Experimentally, HfO2 (monoclinic, P21/c) at ambient pressure has a smallest direct gap of 5.61 eV (powder, 300 K, diffuse reflectance). PBEsol predicts that tetragonal HfO2 [P42/nmc, tetragonal] (external pressure of 12 GPa) has a calculated Eg (direct) of 4.684 eV. PBE+D3 gives Li2N2S3O3 [C2] a me* of 1.27 m₀. HSEsol gives hexagonal MoReTe4 [P-6m2, hexagonal] a calculated VBM–CBM gap of 0.00 eV. Experiment gives Al0.5Ga1.5O3 (alloy, monoclinic beta, C2/m) a band gap of 5.15 eV (film, XPS energy loss onset). HSE06@PBE predicts that monoclinic Ga3AlO6 [Cm, monoclinic] has a calculated Eg (direct) of 4.205 eV. LDA+SOC gives orthorhombic Sr4Bi2PN [Amm2, orthorhombic] (remark: doubtful) a DOS near EF (about ±0.2 eV) of 0.340 states/eV per atom. PBEsol gives orthorhombic Pb2SnS2Se [Imm2, orthorhombic] (uniaxial [100] strain of +2%, laterally clamped) a mean nearest-neighbor separation of 2.936 angstrom and a shortest center-to-vertex distance in the Pb coordination polyhedron of 2.939 angstrom. MACE-MPA-0 (machine-learned potential) gives tetragonal NaYO2 [I41/amd, tetragonal] (at the lattice parameters of NaLuO2) (remark: without LO-TO splitting) an ω_max(Γ) of 429 cm⁻¹. HSEsol predicts that a sheet of CuF2 (strained +1.2% along both in-plane axes) has a calculated VBM–CBM gap of 4.66 eV. WC predicts that orthorhombic TiTaSi4 [F222, orthorhombic] (external pressure of 12 GPa) has a calculated VBM–CBM gap of 0.00 eV. TPSS predicts that orthorhombic Cd3SSeTe [Imm2, orthorhombic] has a me* of 0.08 m₀. In experiments on Mg0.5Zn0.5O (alloy), the band gap is 4.5 eV (film, metastable solid solution). GW (G0W0 from PBE) predicts that tetragonal MgZnO2 [P-4m2, tetragonal] (under biaxial strain of -1% in the (001) plane) has a calculated VBM–CBM gap of 3.60 eV. PBEsol predicts that orthorhombic HfZrTi2O8 [C222, orthorhombic] (under uniaxial strain of +2.4% in the [001] direction) has a d_max from Zr to its first coordination shell of 2.153 angstrom and an average transverse strain of -0.989 %. LAK gives trigonal TaMoN2 [P-3m1, trigonal] a DOS near EF (about ±0.2 eV) of 0.387 states/eV per atom and a Fermi-surface average of vF of 6.272 10⁵ m/s. PET-OMat-S (machine-learned potential) predicts that B2 RuAl [Pm-3m, cubic] has a vL (polycrystal) of 6.416 km s⁻¹, a transverse elastic wave velocity in the polycrystal of 3.497 km s⁻¹ and a Debye characteristic temperature from elastic data of 486.9 K. PET-OMat-S+D3(BJ) (machine-learned potential) predicts that a sheet of Sb6SSe4Te4 has an E_form of -0.16 eV/atom. MACE-MPA-0+D3(BJ) (machine-learned potential) predicts that tetragonal BaPbTi2O6 [P4/mmm, tetragonal] (under biaxial strain of +1% in the (110) plane) has an E_strained − E_unstrained of 2.741 meV atom⁻¹ and an average of the two in-plane principal stresses (tension taken as positive) of 3.427 GPa.